At the DFT-HSE06 level, a Sn-for-Lu substitution (Sn_Lu) in thortveitite-type lutetium pyrosilicate (1 in 6) shows a lattice parameter a of 6.784 Å, a lattice parameter b of 8.873 Å, a cell parameter along the c axis of 4.719 Å, a mean distance between the dopant and its 6 nearest neighbours of 2.255 Å and a relative change in mean atomic volume of 0.094 %.

According to DFT-r2SCAN, Sn substituting for In in PdZnIn4 (space group P4/mmm) (1 in 16) has a lattice parameter a of 4.548 Å, a cell parameter along the c axis of 6.508 Å, a mean distance between the dopant and its 10 nearest neighbours of 3.066 Å and a relative change in mean atomic volume of 0.314 %.

At the DFT-r2SCAN level, Se substituting for C (site 2 of 2) in Hf8C3N2 (space group C2/m) (1 in 6) shows a lattice parameter a of 11.36 Å, a lattice parameter b of 6.563 Å, a cell parameter along the c axis of 5.707 Å, a mean distance between the dopant and its 6 nearest neighbours of 2.494 Å and a relative change in mean atomic volume of 3.549 %.

According to DFT-r2SCAN, a Fe-for-Ga substitution (Fe_Ga) (site 2 of 3) in monoclinic InGa5PAs5 (space group P2, No. 3) (1 in 10) has a lattice parameter a of 5.694 Å, a lattice parameter b of 5.692 Å, a cell parameter along the c axis of 9.031 Å, a mean distance between the dopant and its 4 nearest neighbours of 2.427 Å and a relative change in mean atomic volume of -0.167 %.

At the DFT-r2SCAN level, a Cd-for-Zn substitution (Cd_Zn) (4-fold site) in orthorhombic Ca2Zn3GaGe4 (space group C222, No. 21) (1 in 9) shows a lattice parameter a of 6.202 Å, a lattice parameter b of 6.164 Å, a cell parameter along the c axis of 10.43 Å, a mean distance between the dopant and its 4 nearest neighbours of 2.723 Å and a relative change in mean atomic volume of 1.621 %.

According to DFT-r2SCAN, a Zr-for-Ti substitution (Zr_Ti) (next to 4 Ga and 8 Ti) in orthorhombic Ti2Ga (space group Cmcm, No. 63) (1 in 24) has a lattice parameter a of 3.041 Å, a lattice parameter b of 14.03 Å, a cell parameter along the c axis of 4.578 Å, a mean distance between the dopant and its 12 nearest neighbours of 2.887 Å and a relative change in mean atomic volume of 1.133 %.

At the DFT-r2SCAN level, a Sb-for-As substitution (Sb_As) in rhombohedral KNa2AsI6 (space group R3, No. 146) (1 in 4) shows a lattice parameter a of 7.994 Å, a cell parameter along the c axis of 21.91 Å, a mean distance between the dopant and its 6 nearest neighbours of 3.049 Å and a relative change in mean atomic volume of 1.189 %.

At the DFT-r2SCAN level, a Ni-for-Pd substitution (Ni_Pd) in cubic Pd2AgSn (space group Fm-3m, No. 225) (6.25% Ni) shows a lattice parameter a of 6.424 Å, a mean distance between the dopant and its 8 nearest neighbours of 2.713 Å and a relative change in mean atomic volume of -0.817 %.

According to DFT-r2SCAN, a Bi-for-As substitution (Bi_As) (site 2 of 2) in rhombohedral B5P2As2Sb (space group R3m, No. 160) (1 in 6) has a lattice parameter a of 3.417 Å, a cell parameter along the c axis of 41.91 Å, a mean distance between the dopant and its 4 nearest neighbours of 2.282 Å and a relative change in mean atomic volume of 2.854 %.

According to DFT-r2SCAN, a K-for-Sr substitution (K_Sr) in tetragonal perovskite strontium hafnate (1 in 6) has a lattice parameter a of 5.767 Å, a cell parameter along the c axis of 8.295 Å and a relative change in mean atomic volume of 0.844 %.

According to DFT-HSE06, monoclinic YAgSeTe (space group C2/m, No. 12) has a lattice parameter a of 8.001 Å, a lattice parameter b of 4.621 Å, a cell parameter along the c axis of 12.10 Å, a volumetric mass density of 6.139 g/cm3, a mean NN distance of 2.829 Å and an average distance from Se to its 7 nearest neighbors of 3.083 Å.

At the DFT-PBEsol level, Ge substituting for Ga in MoMnGaC (space group P-3m1) (1 in 8) shows a lattice parameter a of 2.955 Å, a cell parameter along the c axis of 12.60 Å, a mean distance between the dopant and its 12 nearest neighbours of 2.799 Å and a relative change in mean atomic volume of -0.129 %.

At the DFT-PBEsol level, monoclinic Mn4ZnGa19 (space group Cm, No. 8) shows a lattice parameter a of 8.872 Å, a lattice parameter b of 8.902 Å and a cell parameter along the c axis of 9.610 Å.

According to DFT-PBEsol, rhombohedral FeCo3Ni (space group R3m, No. 160) has a lattice parameter a of 2.456 Å and a cell parameter along the c axis of 30.26 Å.

At the DFT-r2SCAN level, a Ga-for-B substitution (Ga_B) (9-fold site) in monoclinic Ba2Pd5B4 (space group C2/m, No. 12) (1 in 12) shows a lattice parameter a of 10.57 Å, a lattice parameter b of 5.649 Å, a cell parameter along the c axis of 7.756 Å, a mean distance between the dopant and its 2 nearest neighbours of 2.099 Å and a relative change in mean atomic volume of 2.655 %.

As measured, YbPt2 (Fd-3m) has a = 7.381 Å (diffraction). According to DFT-r2SCAN, C15 YbPt2 has a lattice parameter a of 7.618 Å.